We ran r2SCAN on BaNiPb2 [Cmcm] (+1% uniaxial strain along [100]) and found that its distance from Ba to its farthest first-shell neighbor is 3.892 Å and its mean lateral strain ε_lat is -0.240 %.
When ordered GaTe0.25Se0.75 [Cm] (+0.8% uniaxial strain along [010]) is calculated with PBEsol0, the computed energy gap is 2.03 eV.
We ran HSE06 on TaPbSe2 [P63/mmc] and found that its cell volume per atom is 24.2 Å^3/atom. Measurements on TaPbSe2 (P-6m2) find a volume of 23.96 Å³/atom (diffraction).
We ran HSEsol on Co4Ga3Al [R-3m] (at 3 GPa) and found that its computed energy gap is 0.00 eV.
We ran PBEsol on a sheet of BiSb3SeTe5 (+4% uniaxial strain in its plane, at right angles to a shortest lattice vector) and found that its computed lowest direct bandgap is 0.721 eV.
When Fe4CoNi15 [P4/mmm] (-1% uniaxial strain along [110]) is calculated with HSE06, the net magnetic moment μ is 1.39 μ_B/atom.
We ran WC on MgPt2Ga [Fm-3m] and found that its cell volume per atom is 15.1 Å^3/atom.
When LuAlB2O6 [R-3] is calculated with MACE-MPA-0 (machine-learned potential) (remark: without LO-TO splitting), the highest optical phonon frequency at Γ is 1204 cm-1.
When PbHfS3 [R3c] (-2.4% biaxial strain in the (0001) plane, other dimensions held) is calculated with HSE06 (remark: doubtful: two programs disagree under PBEsol), the strain energy per atom is 18.66 meV atom⁻¹.
We ran HSE06 on Ca2AuO2Cl [R-3m] and found that its computed lowest direct bandgap is 4.054 eV.
We ran optB88-vdW on ordered LaZn1.5Cd2.5 [C2] (remark: doubtful: it includes the strain energy of another functional's geometry) and found that its heat of formation is -0.24 eV atom⁻¹.
When HfAgZn2 [Fm-3m] (on the lattice of LaAgZn2) is calculated with MACE-MPA-0 (machine-learned potential), the modulus of rigidity (Hill average) is 4.61 GPa, the polycrystalline Young's modulus (Hill) is 12.66 GPa, the elastic stiffness c11 is 20.38 GPa, the elastic stiffness c12 is 14.53 GPa, the elastic stiffness c44 is 6.27 GPa and the Poisson's ratio (Hill) is 0.372.
When TiNbAl6 [Cmme] is calculated with PBEsol, the N(E) within ~0.4 eV of EF is 0.313 states/eV per atom.
When Mg6Zn4CdSi [Cmmm] is calculated with BEEF-vdW, the computed energy gap is 0.00 eV.
We ran r2SCAN on ordered PbS0.2Te0.8 [R-3m] (+2.25% biaxial strain in the (11-20) plane) and found that its cell volume per atom is 34.0 Å^3/atom.
We ran HSE06+D3 on C7H7ClO4 [P-1] and found that its computed energy gap is 3.79 eV.